DFT results

formula & symmetry & case & functional & remark & result & experimental value \\
\hline
ordered Ga$_{0.5}$Al$_{0.5}$As$_{0.5}$P$_{0.5}$ & I2$_{1}$2$_{1}$2$_{1}$, orthorhombic & - & PBE & - & E$_{form}$ -0.5 eV atom⁻¹ & - \\
CdZrCSe & P3m1 & (11-20) surface, 6.0 Å film & PBE0@PBE & - & E$_{vac}$ − E$_{VBM}$ 4.2 eV & - \\
ordered AlP$_{0.6}$As$_{0.4}$ & Imm2, orthorhombic & - & HSE06@PBE & - & calculated band gap 2.0 eV & - \\
zinc-blende AlN & - & (110) surface, 6.2 Å film & RPBE & - & electron affinity χ 3.1 eV & AlN (phase not stated): electron affinity 1.9 eV (clean surface, approximate) \\
3C-SiC & F$\bar{4}$3m, cubic & In$_{\mathrm{Si}}$ center, 1 in 27 & PBEsol & doubtful: the moment doesn't fit the electron count, so bands are partly filled on this k-mesh & cell spin magnetic moment 0.778 μ_B; maximum site-projected spin moment 0.061 μ_B & - \\
Ba$_{2}$SbTaO$_{6}$ & P4/mmm, tetragonal & - & PBEsol & - & unit cell dimension a 4.187 Å; length of lattice vector c 8.500 Å; mass density 7.505 g/cc; average nearest-neighbor distance 2.221 Å; mean nearest-neighbour (NN) distance of antimony for a coordination number of 6 2.166 Å & - \\
AlAg$_{3}$ & Pm$\bar{3}$m, cubic & - & MACE-MPA-0 (machine-learned potential) & - & mixing enthalpy (reference states: Al and Ag, both in space group Fm$\bar{3}$m) -47.97 meV/atom & - \\
Sc$_{3}$CuS$_{3}$TeSe & P$\bar{6}$, hexagonal & - & MS2 & doubtful: it includes the strain energy of another functional's geometry & E$_{mix}$ (ref. Sc$_{3}$CuS$_{3}$Se$_{2}$ and Sc$_{3}$CuS$_{3}$Te$_{2}$, both P$\bar{6}$2m) -3.953 meV/atom & - \\
tetragonal scheelite BiVO$_{4}$ & I4$_{1}$/a, tetragonal & (001) surface, 11.6 Å film & HSE03 & - & calculated band gap 3.1 eV & - \\
ordered TiSTe$_{0.25}$Se$_{0.75}$ & P3m1, trigonal & free-standing 2D crystal, 1 layer & RPBE & doubtful: it includes the strain energy of another functional's geometry & E$_{form}$ -1.1 eV atom⁻¹ & - \\
baddeleyite-type HfO$_{2}$ & - & (001) surface, 5.3 Å film & PBE & - & surface formation energy 1.1 J/m^2 & - \\
HfZrN & Cmmm, orthorhombic & - & PBEsol & - & V/N 15 Å^3/atom & - \\
ordered Na$_{0.75}$Li$_{0.25}$H & Pm$\bar{3}$m, cubic & - & r²SCAN & - & compression modulus 26 GPa & - \\
InGa3Sb4 & P-43m & - & revPBE & doubtful: it includes the strain energy of another functional's geometry & E$_{mix}$ (ref. InSb and GaSb, both F$\bar{4}$3m) 11.98 meV/atom & - \\
rutile SnO$_{2}$ & P4$_{2}$/mnm, tetragonal & (100) surface, 11.9 Å film & SevenNet-0 (machine-learned potential) & - & surface formation energy 1.0 J/m^2 & - \\
Fe2Ni & Cmme & (110) surface, 5.8 Å film & r²SCAN & doubtful: it includes the strain energy of another functional's geometry & surface formation energy 2.5 J/m^2 & - \\
Ag$_{2}$CuAl$_{2}$ & C2/m, monoclinic & (001) surface, 13.9 Å film & PBE+D3(BJ) & doubtful & density of states within about 0.2 eV of the Fermi energy 0.302 states/eV per atom & - \\
HfPtS$_{4}$ & P2/m, monoclinic & free-standing 2D crystal, 2 layers & PBE+D3(BJ) & - & electron affinity χ 5.1 eV & - \\
HfZr2N3 & Immm & - & SevenNet-l3i5 (machine-learned potential) & - & V/N 12 Å^3/atom & - \\
Cs4Bi2AsCl3 & Cm & - & PBEsol & doubtful: the cell and its end members may not have kept one structure & E$_{mix}$ (ref. Cs$_{4}$As$_{3}$Cl$_{3}$ and Cs$_{4}$Bi$_{3}$Cl$_{3}$, both Cm) 5.532 meV/atom & - \\
epsilon-FeSi & P213 & - & PBEsol & doubtful: the gap is so narrow that the bands may be crossed or inverted & calculated E$_{g}$ (direct) 0.156 eV & smallest direct gap 0.07 eV (cubic FeSi (B20), single crystal, 7 K, spectroscopic ellipsometry) \\
ordered In$_{0.5}$Al$_{0.5}$Te & R$\bar{3}$m, rhombohedral & - & PBE & - & density of states within about 0.4 eV of the Fermi energy 0.245 states/eV per atom & - \\
wurtzite InAs & P6$_{3}$mc, hexagonal & - & PET-MAD-S 1.6 (machine-learned potential) & - & E$_{form}$ -0.4 eV atom⁻¹ & InAs (zincblende, F-43m): formation enthalpy -0.299 eV/atom (300 K) \\
In$_{3}$W & Fm$\bar{3}$m, cubic & - & PBE & - & mass density 10.09 g/cc; average nearest-neighbor distance 3.045 Å; unit cell dimension a 7.033 Å; mean nearest-neighbour (NN) distance of tungsten for a coordination number of 8 3.045 Å; mean nearest-neighbour (NN) distance of indium for a coordination number of 8 3.045 Å & - \\
Ga2AlP2Sb & I-4m2 & (100) surface, 8.1 Å film & HSE06@PBE & - & E$_{vac}$ − E$_{VBM}$ 5.1 eV & - \\
ordered Ta$_{0.25}$Nb$_{0.75}$O$_{2}$ & Cmmm, orthorhombic & - & PBE & - & density of states within about 0.4 eV of the Fermi energy 0.484 states/eV per atom & - \\
ordered In$_{0.2}$Ga$_{0.8}$P$_{0.6}$As$_{0.4}$ & R3m, rhombohedral & (11$\bar{2}$0) surface, 4.0 Å film & PBEsol & - & average nearest-neighbor distance 2.339 Å; geometric slab thickness excluding atomic radii 2.700 Å; closest atom–atom distance 2.284 Å & - \\
LiYGa$_{4}$ & P$\bar{6}$m2, hexagonal & (11$\bar{2}$0) surface, 6.5 Å film & PBE & - & surface formation energy 1.0 J/m^2 & - \\
WSe$_{2}$ & - & free-standing 2D crystal & HSE06@PBE & - & electron affinity χ 3.1 eV & - \\
ordered MoS$_{1.5}$Se$_{0.5}$ & Cm, monoclinic & free-standing 2D crystal, 1 layer & PBE+D3(BJ) & - & cleavage energy 0.5 J/m^2 & - \\
spinel CdAl$_{2}$O$_{4}$ & - & - & LDA & - & calculated largest spacing between adjacent energy levels near the Fermi level 2.627 eV; calculated energy gap between occupied and unoccupied states 2.627 eV & - \\
CaZnPI & R3m, rhombohedral & Ca$_{\mathrm{Zn}}^{0}$ center, 28-atom cell & HSE06@PBE & - & calculated largest spacing between adjacent energy levels near the Fermi level 2.387 eV; calculated energy gap between occupied and unoccupied states 2.387 eV & - \\